{"compound": "ordered Ga0.5Al0.5P", "space_group": "P-4m2, No. 115", "system": "(100)-plane biaxial strain: -0.8%", "method": "r2SCAN+D3(BJ)", "remark": "doubtful", "me* [m₀]": 0.31}
{"compound": "intermetallic Ti2CoCu", "space_group": "P4/mmm, No. 123", "system": "(100)-plane biaxial strain: -0.5%", "method": "DFT-PBEsol", "c [Å]": 6.193, "ρ [g/cm^3]": 6.826, "average nearest-neighbor distance ⟨dNN⟩ [Å]": 2.564, "shortest Cu nearest-neighbour distance [Å]": 2.630, "maximum first-shell bond length around copper [Å]": 3.097, "ε⊥ (normal to the (100) plane) [%]": 0.859}
{"compound": "iron selenide FeSe", "space_group": "Cmme, No. 67", "system": "(001)-plane biaxial strain: +2.4%", "method": "DFT (LDA)", "volume per atom [A^3/atom]": 18, "observed": "unstrained FeSe (P4/nmm): volume = 19.66 Å³/atom (295 K, diffraction)"}
{"compound": "gallium aluminum arsenide GaAl2As3", "space_group": "P3m1, No. 156", "system": "(11-20)-plane biaxial strain: -1%", "method": "HSE06@PBE", "calculated energy band gap [eV]": 1.9}
{"compound": "intermetallic SrCa6Cd", "space_group": "P4/mmm, No. 123", "system": "(001)-plane biaxial strain: +1.6%", "method": "DFT-PBEsol", "DOS near EF (about ±0.2 eV) [states/eV per atom]": 1.006, "elastic strain energy [meV/atom]": 0.672, "average of the two in-plane principal stresses (tension taken as positive) [GPa]": 0.233}
{"compound": "Al1 As2 Ga2 Sb1", "space_group": "Cm, No. 8", "method": "DFT-PBE", "shortest Ga nearest-neighbour distance [Å]": 2.496, "maximum first-shell bond length around gallium [Å]": 2.673}
{"compound": "ordered Sn0.75Si0.25O2", "space_group": "Cmmm, No. 65", "method": "DFT-PBEsol", "heat of formation [eV/atom]": -1.9}
{"compound": "ordered SnS1.5Se0.5", "system": "sheet", "method": "hybrid DFT (HSE06)", "ionization potential (IP) [eV]": 6.8}
{"compound": "Ag", "space_group": "Fm-3m, No. 225", "system": "under uniaxial strain of +1% in the [001] direction", "method": "DFT-PBE", "ρ [g/cm^3]": 10.05, "average nearest-neighbor distance ⟨dNN⟩ [Å]": 2.917, "shortest Ag nearest-neighbour distance [Å]": 2.917, "maximum first-shell bond length around silver [Å]": 2.939, "average Poisson strain [%]": -0.448, "observed": "unstrained Ag (Fm-3m): density = 10.5 g/cm³ (pure)"}
{"compound": "intermetallic PtAg3", "space_group": "Pm-3m, No. 221", "system": "(001)-plane biaxial strain: +1.5%", "method": "DFT-PBEsol", "volume per atom [A^3/atom]": 16}
{"compound": "scandium yttrium oxide ScYO3", "space_group": "R3c, No. 161", "system": "-2.25% strain along [0001], no Poisson relaxation", "method": "PBE0", "calculated Eg^dir [eV]": 6.825}
{"compound": "As1 S1 Sb1 Te2", "space_group": "Pm, No. 6", "method": "DFT-PBEsol", "ρ [g/cm^3]": 5.844, "average nearest-neighbor distance ⟨dNN⟩ [Å]": 2.655, "a-axis lattice constant [Å]": 6.962, "lattice parameter b [Å]": 4.037, "c [Å]": 10.08, "β (conventional cell) [deg]": 103.8}
{"compound": "ordered W0.25Mo0.75Se1.25Te0.75", "space_group": "P3m1, No. 156", "method": "AM05", "calculated energy band gap [eV]": 0.5}
{"compound": "NaLaHf2O6", "space_group": "I-42m", "method": "DFT (r2SCAN)", "heat of formation [eV/atom]": -3.6}
{"compound": "yttrium scandium nitride YSc4N5", "space_group": "Immm, No. 71", "system": "(001)-plane biaxial strain: -1.5%", "method": "DFT-PBE", "maximum first-shell bond length around nitrogen [Å]": 2.371, "ε⊥ (normal to the (001) plane) [%]": 0.728}
{"compound": "Bi1 S1 Sb1 Te2", "system": "sheet", "method": "DFT-PBEsol", "remark": "doubtful", "ionization potential (IP) [eV]": 6.0}